First-principles data

With r²SCAN, we obtain for TiFe2B2 (space group I4/mmm) a Js of 0.93 T and an electron spin polarisation at εF of 14 %.

Calculations on pyroxene CaNiGe2O6 with r²SCAN+U yield a largest sphere-integrated spin magnetisation of 1.72 Bohr magnetons. In experiments on it, the ordered moment is 2.09 μB (for Ni, 1.4 K, neutron powder diffraction).